Calculated properties

Task: estimate the PBE result for a (100)-oriented t-zirconium(IV) oxide surface (7.2 Å thin film).
Answer: ionisation energy 6.10 eV

Q: What does PBE give for a (010)-oriented Sn2Ge4Se3Te3 surface [#8] (6.3 Å thin film)?
A: The ionisation energy is 4.65 eV.

Task: estimate the r²SCAN result for the (001) surface of rock-salt SnTe [Fm-3m] (9.4 Å film).
Answer: ionisation energy 4.28 eV

Q: What does optB88-vdW give for a sheet of α-V2O5 [Pmmn] (1 layer)?
A: The ionisation energy is 8.95 eV.

Q: What does r2SCAN+rVV10 give for a (100)-oriented film of tin(IV) oxide (t ≈ 7 Å, outermost O atoms replaced with S)?
A: The ionisation energy is 6.42 eV.

Q: What does r²SCAN give for a sheet of HfSSe [P3m1] (4 layers) (remark: doubtful)?
A: The ionisation energy is 6.05 eV.

Q: What does PBE give for a (110)-oriented zinc-blende aluminium arsenide surface [#216] (16.2 Å thin film)?
A: The ionisation energy is 5.32 eV.
Experiment gives AlAs (F-43m) an ionisation energy of 6 eV.

Q: What does HSE06 give for a (110)-oriented rock-salt barium monosulfide surface [#225] (11.4 Å thin film)?
A: The ionisation energy is 4.31 eV.
Experiment gives BaS (cubic, Fm-3m) an ionisation energy of 4.9 eV (298 K, photoelectric threshold).

Task: estimate the PBEsol result for a (11-20)-oriented Al2NP surface [#156] (8.7 Å thin film).
Answer: ionisation energy 5.08 eV

Task: estimate the HSE06@PBE result for a (11-20)-oriented CuPt-ordered Ga2PAs surface (8.0 Å thin film).
Answer: ionisation energy 5.52 eV

Task: estimate the PBEsol result for a (11-20)-oriented SiSn surface [#186] (H-capped slab of thickness 6.3 Å).
Answer: ionisation energy 5.04 eV

Q: What does WC give for a (10-10)-oriented hexagonal-diamond germanium surface (H-capped slab of thickness 17.3 Å)?
A: The ionisation energy is 4.10 eV.

Q: What does PBE+D3(BJ) give for a (11-20)-oriented CuPt-ordered InGaAs2 surface (8.3 Å thin film)?
A: The ionisation energy is 4.93 eV.

Q: What does r²SCAN give for a (001)-oriented film of dibarium stannate (t ≈ 13 Å, outermost Ba atoms replaced with Pb)?
A: The ionisation energy is 5.26 eV.

Task: estimate the r²SCAN result for a (010)-oriented SnGe2N4 surface [#11] (6.4 Å thin film).
Answer: ionisation energy 6.21 eV

Task: estimate the PBE result for a (10-10)-oriented wurtzite zinc monoxide surface (8.5 Å thin film).
Answer: ionisation energy 5.82 eV
Measurements on the (10-10) surface of ZnO (P63mc) find an ionisation energy of 8 eV ((10-10) face).